V2Zn5Pt (C222, #21) / PBEsol (remark: without LO-TO splitting) / highest optical phonon frequency at Γ: 258 cm^-1
Ba2Au3Ga (Pmm2, #25) / PET-MAD-S 1.6 (machine-learned potential) / minimum optical phonon frequency ω_min at the Γ point (imaginary modes negative): 46.00 cm^-1
fcc Pd / r2SCAN / calculated electronic band gap: 0.00 eV [experiment: band gap 0 eV (a metal, no gap)]
MoNi6In (P4/mmm, #123) / PET-OMat-S (machine-learned potential) / minimum optical phonon frequency ω_min at the Γ point (imaginary modes negative): 111.8 cm^-1
In2AlGaSe6 (P1, #1), at 6 GPa / PBEsol / calculated minimum direct energy gap: 0.929 eV
LaLu3N2Se2F2 (Cm, #8), +1% biaxial strain in the (010) plane / PET-MAD-S 1.6 (machine-learned potential) / mean atomic volume: 19.2 Å³/atom
Co4Al4SiGe (C2/m, #12) / PET-OMat-S (machine-learned potential) / mean atomic volume: 13.3 Å³/atom
V4ZnCuC2 (P-6m2) / r2SCAN / electrical resistivity at 300 K: 77.8 μΩ·cm
double perovskite Cs2NaInCl6 / HSE06 / calculated electronic band gap: 4.54 eV [experiment: optical gap 4.9 eV (powder, UV-vis absorption)]
CoZn3 (I4/mmm, #139) / PET-OMat-S (machine-learned potential) (remark: without LO-TO splitting) / highest optical phonon frequency at Γ: 210 cm^-1
SbAlF6 (R-3, #148) / PBEsol / mean atomic volume: 14.3 Å³/atom
Al4N3P (Pm) / AFQMC / cohesive energy (E_coh): 5.216 eV atom⁻¹
SnSiGe4N8 (Pm) / r²SCAN+D3(BJ)-ATM (remark: doubtful: it includes the strain energy of another functional's geometry) / mixing energy relative to SnSi5N8 and SnGe5N8 in the Pm structure: 19.99 meV/atom
Zr2Ga (I4/mmm, #139) / RPA@r²SCAN / ΔHf: -0.38 eV atom⁻¹ [experiment: Zr2Ga (I4/mcm): formation enthalpy -160 kJ/mol, or -0.553 eV per atom (give or take 0.022, by direct synthesis calorimetry)]
Cd3PBrI2 (Pm, #6), -0.75% uniaxial strain along [010] / CHGNet 0.3.0 (machine-learned potential) / E_strain: 0.039 meV/atom / uniaxial stress (+ tensile, − compressive): -0.028 GPa
MoPt (Pmma, #51) / PBEsol+DMFT / largest paramagnetic-state d-shell local moment at long times: 0.093 μB / max. d-shell μ_inst: 1.757 μB / quasiparticle mass renormalization: 1.085
SrSn5 (P6/mmm, #191) / PET-OMAD-S (machine-learned potential) / stiffness matrix element C44: 14.83 GPa / Hill-averaged Poisson ratio: 0.336 / longitudinal wave speed cL in a polycrystal: 3.019 km/s / transverse sound velocity vt of the polycrystalline aggregate: 1.501 km/s / elastic Debye temperature θD: 165.9 K
Bi2AsN (P4/mmm, #123) / WC / DOS near EF (about ±0.2 eV): 0.229 states/eV per atom
Pd10CdIn (C2/m, #12) / LDA (remark: doubtful) / DOS near EF (about ±0.4 eV): 0.968 states/eV per atom
Al3AsSb2 (Imm2, #44), at 4.5 GPa / PBEsol / minimum optical phonon frequency ω_min at the Γ point (imaginary modes negative): 53.10 cm^-1 / κl,avg (300 K): 25.17 W m-1 K-1 / mean phonon thermal conductivity κph at room temperature, excluding phonon-isotope scattering: 25.57 W m-1 K-1
Sc3Zn2Ge (P-3m1, #164) / PBEsol (remark: without LO-TO splitting) / highest optical phonon frequency at Γ: 251 cm^-1
Mg2Nb2Zr (I4/mmm, #139) / PET-OMAD-S (machine-learned potential) / stiffness matrix element C11: 165.7 GPa / stiffness matrix element C12: 41.22 GPa / stiffness matrix element C13: 49.42 GPa / stiffness matrix element C33: 125.0 GPa / stiffness matrix element C44: 39.94 GPa
Ba2MgS2Br2 (I4/mmm, #139) / BLYP+D3(BJ) / conduction-band effective mass: 0.60 mₑ
TiGaAl (P4/nmm, #129) / r2SCAN / mean atomic volume: 16.0 Å³/atom
MgCdHgS3 (Cm, #8) / r2SCAN (remark: without LO-TO splitting) / highest optical phonon frequency at Γ: 344 cm^-1
NiCu3Al2 (Cmmm) / HSE06 / minimum optical phonon frequency ω_min at the Γ point (imaginary modes negative): 133.0 cm^-1
MgZnS2 (Pmmn, #59) / PBEsol / minimum optical phonon frequency ω_min at the Γ point (imaginary modes negative): 61.56 cm^-1
Ta2WMoP4 (Pmm2, #25) / r2SCAN / ΔHf: -0.78 eV atom⁻¹
BaPtTe (P-6m2, #187) / LDA / mean atomic volume: 27.3 Å³/atom
BeCdSi2P4 (I-4, #82) / PET-MAD-S 1.6 (machine-learned potential) / ΔHf: -0.33 eV atom⁻¹
CaAl2Se4 (I422) / PBEsol / conduction-band effective mass: 0.37 mₑ
Ca2MgBiAs (Cmc21, #36) / HLE17 / calculated electronic band gap: 0.99 eV